| compound | symmetry | case | theory | remark | result | lab value |
|---|---|---|---|---|---|---|
| tetragonal AlAgSiSe4 | I-4 | - | DFT-HSE06 | - | computed minimum direct energy gap 3.236 eV | - |
| hexagonal AsSeBr | P63mc | - | r2SCAN+D3(BJ) | - | electron effective mass m* 0.45 m_0 | - |
| orthorhombic NiCoAu2Ca2P4 | C222 | - | r2SCAN+rVV10 | - | DOS within ~0.2 eV of EF 0.292 states/eV per atom; spin polarization P close to the Fermi level -24.87 %; maximum atom-resolved spin moment 1.523 μB | - |
| orthorhombic AlGaAsSb | Pmc21 | - | DFT-HSE06 | without LO-TO splitting | highest Γ-point phonon frequency 355 cm-1 | - |
| tetragonal CoAl2 | P4/mmm | - | EAM (force field) | - | volume 16.9 Å³/atom | - |
| Hf2RhNiCu2Al2 | P-4m2 | - | DFT-PBEsol | without LO-TO splitting | highest Γ-point phonon frequency 290 cm-1 | - |
| trigonal KScTe2 | P-3m1 | lattice parameters set to ScAgTe2 values | DFT-PBEsol | doubtful | relative permittivity εr (electronic contribution, averaged over directions) 10.61; zero-frequency electronic refractive index (directional average) 3.257 | - |
| hexagonal CdCsSb | P63/mmc | - | TM | - | formation energy from the elements -0.35 eV atom⁻¹ | - |
| rhombohedral PbPdBr6 | R-3m | - | DFT-r2SCAN | - | volume 35.0 Å³/atom | - |
| rhombohedral MoNb3S8 | R3m | - | r2SCAN+D3(BJ) | without LO-TO splitting | highest Γ-point phonon frequency 400 cm-1 | - |
| tetragonal GaIn3N4 | P-4m2 | - | r2SCAN+D3(BJ) | - | computed minimum direct energy gap 0.207 eV | - |
| cubic SnPd2Lu | Fm-3m | - | optPBE-vdW | without LO-TO splitting | highest Γ-point phonon frequency 127 cm-1 | - |
| Rh2Cu3 | R-3m | - | PET-MAD-S 1.6 (machine-learned potential) | - | Hill shear modulus 79.84 GPa; E_Hill 206.2 GPa; elastic stiffness c11 301.9 GPa; elastic stiffness c12 102.6 GPa; elastic stiffness c13 101.5 GPa; elastic stiffness c33 272.1 GPa | - |
| 1T-TaS2 | P-3m1 | - | rVV10 | - | volume 19.9 Å³/atom | TaS2 (Fmm2): volume 35.06 Å³/atom (diffraction) |
| rhombohedral ZnMgO2 | R3m | - | GLLB-SC | - | computed minimum direct energy gap 3.872 eV | ZnMgO2 (alloy, P63mc): band gap 4.5 eV (film) |
| cubic AlCoNiTi | F-43m | at 8 GPa | DFT-HSE06 | - | volume 11.7 Å³/atom | - |
| orthorhombic Au8VNb | Cmmm | - | DFT (LDA) | - | DOS within ~0.2 eV of EF 0.583 states/eV per atom; maximum atom-resolved spin moment 0.000 μB | - |
| tetragonal B2AsP | P-4m2 | m/n superlattice, m = 1, n = 1 | DFT-PBEsol | doubtful | relative permittivity εr (electronic contribution, averaged over directions) 9.675; zero-frequency electronic refractive index (directional average) 3.110 | - |
| Co2B | I4/mcm | +0.8% biaxial strain in the (001) plane | DFT-r2SCAN | without LO-TO splitting | highest Γ-point phonon frequency 517 cm-1 | - |
| YVS4 | I41/a | - | DFT-PBEsol | - | formation energy from the elements -1.17 eV atom⁻¹ | - |
| tetragonal AlGa6N7 | I-4m2 | - | DFT (LDA) | doubtful: it includes the strain energy of another functional's geometry | formation energy from the elements -0.94 eV atom⁻¹ | - |
| trigonal Cd2SrBaO2S2 | P3m1 | - | r2SCAN+D3(BJ) | - | volume 22.4 Å³/atom | - |
| hexagonal Al2CuIr | P63mc | - | HSE12s | - | volume 14.6 Å³/atom | - |
| CsScTe2 | C2/c | - | DFT-r2SCAN | - | volume 46.4 Å³/atom | - |
| D022 MoNi3 | I4/mmm | - | EAM (force field) | - | volume 11.9 Å³/atom | MoNi3 (Pmmn): volume 11.90 Å³/atom (diffraction) |
| rhombohedral Al2O3 | R3m | (0001) biaxial strain, ε = +3% | HSE06+BSE | - | real part of the complex refractive index at 589 nm with excitonic effects 1.867 | unstrained Al2O3 (sapphire, R-3c): refractive index 1.7 |
| triclinic InPOS3 | P1 | - | DFT-PBEsol | - | computed minimum direct energy gap 2.516 eV | - |
| TaNiGa | F-43m | -1% biaxial strain in the (001) plane | DFT-r2SCAN | - | elastic strain energy 3.247 meV/atom; average in-plane stress (σxx + σyy)/2 (tensile > 0) -3.414 GPa | - |
| Hf3TaN3 | R3m | on the lattice of Hf3ZrN3 | DFT-HSE06 | - | computed bandgap 0.00 eV | - |
| trigonal Mo5S2Se6Te2 | P3m1 | - | r2SCAN+rVV10 | without LO-TO splitting | highest Γ-point phonon frequency 382 cm-1 | - |
| cubic GaZnPdIr | F-43m | - | DFT-PBEsol | - | computed bandgap 0.00 eV | - |
| cubic HfAg3NaSe4 | P-43m | - | MS1 | - | volume 27.6 Å³/atom | - |